First-principles data

ferroelectric RbH$_{2}$PO$_{4}$, neutral V$_{Rb}$, 32-atom cell by r2SCANh → computed widest band gap in the vicinity of the Fermi level 6.034 eV, computed energy separation between the highest filled and lowest empty states 0.314 eV, total magnetization of the cell 1 μ_B, maximum local spin moment 0.224 μ_B
YTaN2O in Pmc21, neutral Y vacancy, 40-atom cell by HSE06 → computed widest band gap in the vicinity of the Fermi level 1.806 eV, computed energy separation between the highest filled and lowest empty states 1.616 eV, total magnetization of the cell 1 μ_B, maximum local spin moment 0.627 μ_B; vs lab value: undoped YTaN2O (alloy, Pnma): band gap = 2.1 eV (diffuse reflectance)
HgAl$_{2}$SeTe$_{3}$ in P1, #1, Sb$_{Se}$, 1 in 5 by TM (remark: doubtful) → computed widest band gap in the vicinity of the Fermi level 0.575 eV
Ba2CaAl2As4 in P-1, Ge substituting for Al, 1 in 8 by HSE06 → computed widest band gap in the vicinity of the Fermi level 0.520 eV, computed energy separation between the highest filled and lowest empty states 0.000 eV
Cu$_{6}$TaVTe$_{8}$ in P$\bar{4}$m2, #115, neutral v$_{Cu}$ (site 1 of 3), 32-atom cell by HSE06 → computed widest band gap in the vicinity of the Fermi level 1.389 eV, computed energy separation between the highest filled and lowest empty states 0.000 eV
MgSnSi$_{2}$O$_{6}$ in C2/c, #15, neutral Mg$_{Sn}$, 60-atom cell by PBEsol → computed widest band gap in the vicinity of the Fermi level 3.197 eV, computed energy separation between the highest filled and lowest empty states 3.197 eV
Cd$_{5}$ZnSe$_{2}$Te$_{4}$ in P3m1, #156 by HSE06 → computed widest band gap in the vicinity of the Fermi level 1.149 eV, computed energy separation between the highest filled and lowest empty states 1.149 eV
Sr$_{2}$ScNbO$_{6}$ in C2/m, #12, N$_{O}$ (5-fold site), 1 in 24 by HSEsol (remark: doubtful) → computed widest band gap in the vicinity of the Fermi level 1.923 eV
MgCdZn$_{2}$Se$_{4}$ in Cm, #8 by HSE06 → computed widest band gap in the vicinity of the Fermi level 2.268 eV, computed energy separation between the highest filled and lowest empty states 2.268 eV
MoSSe in Pmma, #51, neutral V$_{Se}$, 24-atom cell by HSE06+D3(BJ) → computed widest band gap in the vicinity of the Fermi level 0.514 eV, computed energy separation between the highest filled and lowest empty states 0.514 eV; vs lab value: MoSSe (Janus 1H monolayer, P3m1): optical gap = 1.75 eV (monolayer, 77 K, photoluminescence)
HfSnO$_{4}$ in Pmn2$_{1}$, #31, Ta$_{Hf}$, 1 in 4 by PBEsol → computed widest band gap in the vicinity of the Fermi level 2.045 eV, computed energy separation between the highest filled and lowest empty states 0.000 eV
tetragonal zircon BiVO$_{4}$ by HSE06 → computed widest band gap in the vicinity of the Fermi level 3.759 eV, computed energy separation between the highest filled and lowest empty states 3.759 eV
α-cristobalite SiO$_{2}$ by GW (G0W0@r2SCAN) → computed widest band gap in the vicinity of the Fermi level 8.808 eV, computed energy separation between the highest filled and lowest empty states 8.808 eV; vs lab value: SiO2 (phase not stated): band gap = 9.0 eV (indirect)
MgC2 in P42/mnm, Re substituting for Mg, 1 in 16 by r2SCAN0 → computed widest band gap in the vicinity of the Fermi level 2.990 eV, computed energy separation between the highest filled and lowest empty states 2.990 eV, total magnetization of the cell 1 μ_B, maximum local spin moment 0.588 μ_B
Ga3Al2N2P3 in Cm, As substituting for N (next to 2 Al and 2 Ga), 1 in 6 by r²SCAN → computed widest band gap in the vicinity of the Fermi level 0.890 eV, computed energy separation between the highest filled and lowest empty states 0.890 eV
Li2O in Pnma by HSE06 → computed widest band gap in the vicinity of the Fermi level 7.507 eV, computed energy separation between the highest filled and lowest empty states 7.507 eV; vs lab value: Li2O (Fm-3m): band gap = 8.0 eV
Mg$_{2}$SnGeN$_{4}$ in Pmn2$_{1}$, #31 by DD-RSH-CAM → computed widest band gap in the vicinity of the Fermi level 3.312 eV, computed energy separation between the highest filled and lowest empty states 3.312 eV
Ga$_{8}$PAs$_{6}$Sb in Cm, #8, Ge$_{As}$ (site 4 of 6), 8.33% Ge by r²SCAN → computed widest band gap in the vicinity of the Fermi level 0.538 eV, computed energy separation between the highest filled and lowest empty states 0.000 eV
Ge$_{3}$Si in I$\bar{4}$2d, #122, neutral V$_{Si}$, 64-atom cell by HSE06 → computed widest band gap in the vicinity of the Fermi level 0.440 eV
high-pressure clinoenstatite (MgSiO3) in C2/c, As substituting for Si, 1 in 8 by HSE12 (remark: doubtful) → computed widest band gap in the vicinity of the Fermi level 2.583 eV; vs lab value: undoped MgSiO3 (enstatite, Pbca): band gap = 8.8 eV (300 K, normal-incidence specular reflectance)
Zn$_{6}$S$_{5}$Se in Cm, #8, I$_{S}$ (site 3 of 5), 1 in 15 by PBEsol → computed widest band gap in the vicinity of the Fermi level 1.315 eV, computed energy separation between the highest filled and lowest empty states 0.000 eV
Pb$_{3}$Cd$_{4}$S$_{5}$Se$_{2}$ in P1, #1 by MS1 → computed widest band gap in the vicinity of the Fermi level 0.930 eV, computed energy separation between the highest filled and lowest empty states 0.930 eV
CuAlSSe in I2$_{1}$2$_{1}$2$_{1}$, #24, Sn$_{Al}$, 1 in 8 by r2SCAN+rVV10 → computed widest band gap in the vicinity of the Fermi level 0.602 eV, computed energy separation between the highest filled and lowest empty states 0.000 eV
Ag$_{4}$HgGe$_{2}$S$_{7}$ in Cc, #9, I$_{S}$ (site 2 of 7), 1 in 14 by LDA → computed widest band gap in the vicinity of the Fermi level 0.363 eV, computed energy separation between the highest filled and lowest empty states 0.000 eV
Fr$_{2}$GeP$_{2}$ in Ibam, #72, neutral Ge$_{i}$, 30-atom cell by r²SCAN → computed widest band gap in the vicinity of the Fermi level 0.904 eV, computed energy separation between the highest filled and lowest empty states 0.904 eV
Sb$_{3}$GaSe$_{6}$ in Cmc2$_{1}$, #36, I$_{Se}$ (site 1 of 4), 1 in 24 by LDA → computed widest band gap in the vicinity of the Fermi level 0.353 eV, computed energy separation between the highest filled and lowest empty states 0.000 eV
Ge$_{8}$S$_{3}$Se$_{4}$Te in Cm, #8, Sb$_{Se}$ (site 2 of 4), 1 in 12 by HSE06 → computed widest band gap in the vicinity of the Fermi level 0.368 eV, computed energy separation between the highest filled and lowest empty states 0.000 eV
monoclinic Na2ScCrSe4 in No. 10, As-for-Se substitution (As_Se) (next to 1 Cr, 3 Na and 2 Sc), sublattice concentration 1/16 by evGW@r2SCAN (remark: doubtful) → computed widest band gap in the vicinity of the Fermi level 1.066 eV, computed energy separation between the highest filled and lowest empty states 1.066 eV
MgCdTe$_{2}$ in P1, #1, Ga$_{Cd}$ (site 1 of 2), 1 in 8 by HSE06 → computed widest band gap in the vicinity of the Fermi level 1.516 eV, computed energy separation between the highest filled and lowest empty states 0.170 eV, total magnetization of the cell 1 μ_B, maximum local spin moment 0.243 μ_B
HfTeSe$_{4}$, S$_{Se}$ (next to 2 Hf and 1 Te) in a sheet, 1 in 24 by HSE06 → computed widest band gap in the vicinity of the Fermi level 1.533 eV, computed energy separation between the highest filled and lowest empty states 1.533 eV
AlSiP$_{3}$ in Pnma, #62, Sb$_{P}$ (2-fold site), 1 in 24 by TPSS → computed widest band gap in the vicinity of the Fermi level 0.273 eV, computed energy separation between the highest filled and lowest empty states 0.273 eV
CdHg$_{2}$ZnTe$_{4}$ in P$\bar{4}$m2, #115, neutral V$_{Te}$ (next to 2 Hg and 2 Zn), 32-atom cell by LDA → computed widest band gap in the vicinity of the Fermi level 0.364 eV, computed energy separation between the highest filled and lowest empty states 0.364 eV